First-principles data

cubic Pb$_2$MnTeO$_6$ (Fm$\bar{3}$m, no. 225) was studied in PBEsol+DMFT (remark: not the ground state), where its largest local d moment surviving at long times in the paramagnet equals 4.778 μ_B and its largest unscreened (instantaneous) d-shell local moment equals 4.801 μ_B.

cubic MoPt$_3$ (Pm$\bar{3}$m, no. 221) was studied in DFT (r2SCAN), where its lowest optical phonon frequency at Γ (imaginary shown as negative) equals 110.2 cm⁻¹.

stannite-type Cu2HgSnTe4 was studied in DFT-PBEsol (remark: doubtful), where its direction-averaged lattice contribution to the thermal conductivity at 300 K equals 2.992 W m-1 K-1 and its κ$_L$ perpendicular to c at 300 K equals 3.216 W m-1 K-1. Measurements on it find a thermal conductivity of 1.1 W/(m K) (295 K, less the electrons' part, lattice part).

Rb4SeS5 (Cm) was studied in DFT-PBEsol (remark: doubtful), where its mean high-frequency relative permittivity equals 4.532 and its long-wavelength refractive index n$_∞$ averaged over polarisation directions equals 2.129.